Simulation summary

crystal; symmetry; system; measured; method; remark; result
orthorhombic Y5Si3; Fmmm; aluminum substitutional on silicon (10-fold site), 1 in 12; -; optB88-vdW; -; density of states within about 0.4 eV of the Fermi level 1.095 states/eV per atom
orthorhombic Fe2RuSn3; Imma; -; -; PET-OMat-S (machine-learned potential); -; volume 19 Å³ per atom
AgCu6; Immm; (110) surface, 10.5 Å film; -; r²SCAN+SOC; -; density of states within about 0.2 eV of the Fermi level 0.317 states/eV per atom
monoclinic Li2ScMnSe4; P2/m; neutral vacant scandium site, 32-atom cell, from the pure elements; -; HSE06; doubtful: it includes the strain energy of another functional's geometry; formation energy 8.0 eV
monoclinic NbW2S3Te3; Cm; neutral vacant sulfur site (site 2 of 3), 27-atom cell, from the pure elements; -; r²SCAN+rVV10; -; formation energy 3.4 eV
monoclinic CsAuI4O12; C2; nitrogen substitutional on oxygen (site 3 of 6), 4.17% N; undoped CsAuI4O12 (C2): band gap = 2.6 eV; HSE06; -; "calculated widest gap near the Fermi level 2.991 eV; calculated gap between filled and empty levels 2.991 eV; net spin moment of the cell 1 μB; largest spin moment on one atom 0.738 μB"
tetragonal NpIr2Si2; P4/nmm; zinc substitutional on silicon (5-fold site), 25% Zn; -; PBEsol; not the ground state; "lattice constant a 4.124 Å; lattice constant c 9.786 Å; mean distance from the doped site to its 5 nearest neighbours 2.494 Å; change in volume per atom 1.843 %"
orthorhombic BaTi2HfO6; Pmn2_1; yttrium substitutional on barium, 1 in 4; -; r²SCAN; -; "net spin moment of the cell 9 μB; largest spin moment on one atom 0.813 μB"
trigonal ordered Mg0.25Cd0.75Se0.75Te0.25; P3m1; -; -; PBEsol; -; mean electron effective mass 0.08 electron masses
trigonal Ba3SrNb2O9; P-3m1; zirconium substitutional on niobium, 1 in 4; -; r²SCAN; -; "lattice constant a 5.982 Å; lattice constant c 7.692 Å; mean distance from the doped site to its 3 nearest neighbours 2.047 Å; change in volume per atom 1.422 %"
monoclinic CaV2O5; P2_1/m; hafnium substitutional on calcium, 1 in 4; -; r²SCAN+D3(BJ); -; substitution energy 0.7 eV
RbNa2TaSe4; I-42m; (100) surface, 11.3 Å film; -; PBEsol; -; electron affinity 3.9 eV
(111)-oriented cubic Y6In2C surface; Fm-3m; 5.6 Å film; -; HSE06; doubtful: it includes the strain energy of another functional's geometry; surface energy 1.1 J/m²
trigonal Ge9Si2C; P3m1; neutral vacant germanium site (site 2 of 9), 48-atom cell; -; HSE06; -; density of states within about 0.4 eV of the Fermi level 0.122 states/eV per atom
δ-lithium aluminate; -; -; -; DD-RSH-CAM; -; "calculated widest gap near the Fermi level 10.17 eV; calculated gap between filled and empty levels 10.17 eV"
rhombohedral ordered Mg0.5Zn0.5TiPd2; R-3m; neutral vacant magnesium site, 32-atom cell, from the pure elements; -; r²SCAN+SOC; -; formation energy 2.0 eV
orthorhombic CaMgGe4O10; Pmc2_1; -; -; r²SCAN; doubtful; hole mass (harmonic mean over directions) 2.249 m_e
(010)-oriented orthorhombic Cu2GeSSe2 surface; Imm2; 11.5 Å film; -; HSE06; doubtful: it includes the strain energy of another functional's geometry; surface energy 0.2 J/m²
(001)-oriented orthorhombic zinc metagermanate surface; Pnma; 5.0 Å film; -; r²SCAN; -; surface energy 1.3 J/m²
(11-20)-oriented rhombohedral BaSrNCl surface; R3m; 7.9 Å film; -; HSE06; -; electron affinity 1.1 eV
Na5H4F; C2/m; -; -; optB88-vdW; -; hole mass (harmonic mean over directions) 1.769 m_e
MgTi4O8; I-4m2; neutral Mg-on-Ti antisite, 26-atom cell; -; PBEsol+DMFT; doubtful: the result may have an error that comes from the set-up or the analysis; "largest lasting moment of a d shell in the paramagnet 0.060 μB; largest instantaneous moment of a d shell 1.134 μB"
(110)-oriented cubic Sc2IrCo surface; Fm-3m; 11.1 Å film; -; BEEF-vdW; -; "density of states within about 0.2 eV of the Fermi level 0.744 states/eV per atom; spin polarisation near the Fermi level -24.79 %; largest spin moment on one atom 0.958 μB"
monoclinic Mg10Ag12CdPb; C2/m; -; -; PBEsol; doubtful; energy of mixing from Mg5Ag6Pb and Mg5Ag6Cd in the Immm structure 0.721 meV/atom